When η-AuSn4 [Ccce] is calculated with DFT-PBE, the cell length a is 6.670 angstrom, the lattice parameter b is 11.96 angstrom, the lattice parameter c is 6.555 angstrom, the ρ_calc is 8.534 g/cm³, the ⟨d_NN⟩ is 2.906 angstrom and the shortest interatomic contact is 2.906 angstrom. When it is measured, a = 6.516 Å (298 K, Bond X-ray diffractometry, on the paper's own axes). When AuSn4 (Aea2) is measured, the density is 8.931 g/cm³ (297.8 K, specific gravity of alloy at this composition). We ran DFT-PBE on the (010) surface of Co2PAs [Pmn21] (10.4 Å film) and found that its vacuum work function is 4.57 eV. When D019 WIr3 is calculated with rev-vdW-DF2 (remark: doubtful), the average DOS within approximately ±0.2 eV of the Fermi level is 0.614 states/eV per atom. When monoclinic SnSi2GeO8 [C2] is calculated with SevenNet-l3i5 (machine-learned potential), the E_form is -2.11 eV per atom. We ran MACE-MPA-0 (machine-learned potential) on a V_N^× center in trigonal InGaNAs [P3m1] (36-atom cell, from the pure elements) and found that its defect formation energy is 0.88 eV. When orthorhombic GeSiO4 [Cmmm] is calculated with PBEsol+D3, the calculated smallest direct gap is 3.034 eV. We ran DFT-PBE on an atomically thin sheet of InGa5Te5Se (remark: doubtful) and found that its electron affinity (EA) is 3.97 eV. We ran RPBE on orthorhombic Mg4CoNi [C222] (remark: doubtful: it includes the strain energy of another functional's geometry) and found that its ΔE_mix vs. P6222 Mg2Ni and P6222 Mg2Co is 27.34 meV per atom.